{"compound": "VNi", "space_group": "Pm-3m, no. 221", "method": "SevenNet-0 (machine-learned potential)", "formation energy [eV per atom]": -0.04}
{"compound": "ordered SnS1.5Se0.25Te0.25", "space_group": "P3m1, no. 156", "method": "HSE", "remark": "doubtful: it includes the strain energy of another functional's geometry", "formation energy [eV per atom]": -0.32}
{"compound": "CdS", "space_group": "R3m, no. 160", "system": "at a pressure of 4.5 GPa", "method": "Stillinger-Weber (force field)", "volume [Å³ per atom]": 23.2, "experiment": "CdS (F-43m) at ambient pressure: volume 24.81 Å³/atom (diffraction)"}
{"compound": "AgTl5", "space_group": "P4/mmm, no. 123", "method": "WC", "computed band gap [eV]": 0.00}
{"compound": "ordered YSc0.5Ga0.5N2", "space_group": "Pmmm, no. 47", "method": "LMBJ", "computed band gap [eV]": 1.52}
{"compound": "FeSi", "space_group": "P21/c, no. 14", "method": "vdW-DF2", "remark": "doubtful: the cell may not be fully relaxed", "volume [Å³ per atom]": 11.8}
{"compound": "SiTe2", "space_group": "I-42d, no. 122", "system": "at a pressure of 6 GPa", "method": "HSE", "lattice constant a [Å]": 5.587, "lattice constant c [Å]": 10.55, "density [g/cm³]": 5.710, "mean distance to the nearest neighbour [Å]": 2.483, "mean distance from the Te site to its 2 nearest neighbours [Å]": 2.483, "experiment": "SiTe2 (phase not stated) at ambient pressure: density 4.39 g/cm³"}
{"compound": "ZrCrSi4C6", "space_group": "Pmm2, no. 25", "method": "HSE", "remark": "doubtful: it includes the strain energy of another functional's geometry", "formation energy [eV per atom]": 0.01}
{"compound": "COTe", "space_group": "R3m, no. 160", "system": "at a pressure of 0.5 GPa", "method": "r2SCAN+D3(BJ)", "remark": "without LO-TO splitting", "highest zone-center phonon frequency [cm⁻¹]": 1971}
{"compound": "GeSiC2", "space_group": "R3m", "system": "at 1.5 GPa", "method": "rev-vdW-DF2", "density of states within about 0.2 eV of the Fermi level [states/eV per atom]": 0.172}
{"compound": "Au3InSn3", "space_group": "R-3", "method": "PET-OMat-S (machine-learned potential)", "formation energy [eV per atom]": -0.14}
{"compound": "LiMgPtBi", "space_group": "F-43m, no. 216", "system": "in the LiMgPtSb lattice", "method": "HSE", "Poisson's ratio (Hill average)": 0.378, "longitudinal speed of sound in a polycrystal [km/s]": 3.838, "transverse speed of sound in a polycrystal [km/s]": 1.702, "elastic Debye temperature [K]": 222.9}
{"compound": "rock-salt TlCl", "system": "(110) biaxial strain, ε = +1%", "method": "GW (G0W0 from r2SCAN)", "computed band gap [eV]": 3.74, "experiment": "unstrained TlCl (Pm-3m): band gap 3.2 eV (single crystal, luminescence excitation spectra)"}
{"compound": "Ni2Co7", "space_group": "Immm, no. 71", "method": "EAM (force field)", "remark": "without LO-TO splitting", "highest zone-center phonon frequency [cm⁻¹]": 312}
{"compound": "VCd3", "space_group": "Pm-3m, no. 221", "system": "in the NbCd3 lattice", "method": "r²SCAN", "elastic constant C12 [GPa]": 67.01, "elastic constant C44 [GPa]": 42.33, "largest spin moment on one atom [μB]": 2.694, "Poisson's ratio (Hill average)": 0.344, "longitudinal speed of sound in a polycrystal [km/s]": 3.665, "transverse speed of sound in a polycrystal [km/s]": 1.786}
{"compound": "ScTa5", "space_group": "P-62m", "system": "at 1 GPa", "method": "HSE", "density of states within about 0.2 eV of the Fermi level [states/eV per atom]": 0.763}
{"compound": "ScHfTi2N4", "space_group": "P2/m", "method": "PET-OMat-S (machine-learned potential)", "bulk modulus [GPa]": 241}
{"compound": "L12 PdCu3", "space_group": "Pm-3m, no. 221", "system": "uniaxially strained by -2% along [111]", "method": "r²SCAN", "lattice constant a [Å]": 3.669, "density [g/cm³]": 9.995, "mean distance to the nearest neighbour [Å]": 2.571, "shortest distance from Pd to its first shell of neighbours [Å]": 2.571, "longest distance from Pd to its first shell of neighbours [Å]": 2.617, "mean transverse strain [%]": 0.642, "experiment": "unstrained PdCu3 (L1_2, Pm-3m): a = 3.722 Å"}
{"compound": "AgSn5Sb4", "space_group": "I4/mmm, no. 139", "method": "MGGAC", "density of states within about 0.2 eV of the Fermi level [states/eV per atom]": 0.477}
{"compound": "Bi2Se3", "space_group": "C2/m, no. 12", "system": "at a pressure of 3 GPa", "method": "sX-LDA", "computed smallest direct gap [eV]": 0.457, "experiment": "Bi2Se3 (tetradymite type, R-3m) at ambient pressure: band gap 0.28 eV"}
{"compound": "NaIn2I3", "space_group": "Immm", "method": "SevenNet-0 (machine-learned potential)", "shear modulus (Hill average) [GPa]": 5.31, "Young's modulus (Hill average) [GPa]": 14.04, "Poisson's ratio (Hill average)": 0.322, "longitudinal speed of sound in a polycrystal [km/s]": 2.167, "transverse speed of sound in a polycrystal [km/s]": 1.111, "elastic Debye temperature [K]": 107.7}
{"compound": "InS", "space_group": "Fm-3m, no. 225", "system": "at a pressure of 1.5 GPa", "method": "DFT-LDA", "remark": "doubtful: it includes the strain energy of another functional's geometry", "enthalpy relative to the I4/mmm structure [meV/atom]": 65.66}
{"compound": "Sr2CuGaO3S", "space_group": "P4/nmm", "system": "+5.4% shear strain between [001] and [110]", "method": "WC", "computed band gap [eV]": 0.61, "experiment": "unstrained Sr2CuGaO3S (P4/nmm): band gap 2.43 eV (powder, diffuse reflectance)"}
{"compound": "Co2NiAl3", "space_group": "P3m1, no. 156", "method": "SevenNet-0 (machine-learned potential)", "bulk modulus [GPa]": 134}
{"compound": "LiBa4Nb3O12", "space_group": "Im-3m, no. 229", "method": "SevenNet-0 (machine-learned potential)", "volume [Å³ per atom]": 14.5, "experiment": "LiBa4Nb3O12 (P63mc): volume 13.91 Å³/atom (diffraction)"}
{"compound": "TiFeRhGe", "space_group": "F-43m", "system": "on the lattice of MnFeRhGe", "method": "r²SCAN", "bulk modulus [GPa]": 253}
{"compound": "Bi2GeO5", "space_group": "Cmc21, no. 36", "system": "(100) biaxial strain, ε_∥ = +2%, ε_⊥ = 0", "method": "GGA-PBEsol", "hole mass (harmonic mean over directions) [m_e]": 1.494, "energy relative to the unstrained cell [meV/atom]": 4.377, "mean in-plane stress, positive in tension [GPa]": 2.671}
{"compound": "ordered Rb1.5K0.5BePb", "space_group": "Pm, no. 6", "method": "PET-OMAD-S (machine-learned potential)", "bulk modulus [GPa]": 14}
{"compound": "MgPb2Sn2Se5", "space_group": "R3m, no. 160", "method": "r²SCAN", "formation energy [eV per atom]": -0.69}
{"compound": "Cu5AgNi2", "space_group": "I4/mmm, no. 139", "method": "GGA-PBEsol", "elastic constant C33 [GPa]": 204.5, "elastic constant C44 [GPa]": 93.91, "Poisson's ratio (Hill average)": 0.348, "longitudinal speed of sound in a polycrystal [km/s]": 5.107, "transverse speed of sound in a polycrystal [km/s]": 2.465, "elastic Debye temperature [K]": 363.1}
{"compound": "C14H10As4", "space_group": "P-1, no. 2", "method": "revPBE0", "computed band gap [eV]": 2.35}
{"compound": "Ruddlesden-Popper Ba2SnO4", "space_group": "I4/mmm, no. 139", "system": "uniaxially strained by +2% along [110]", "method": "r²SCAN", "mean electron effective mass [electron masses]": 0.40}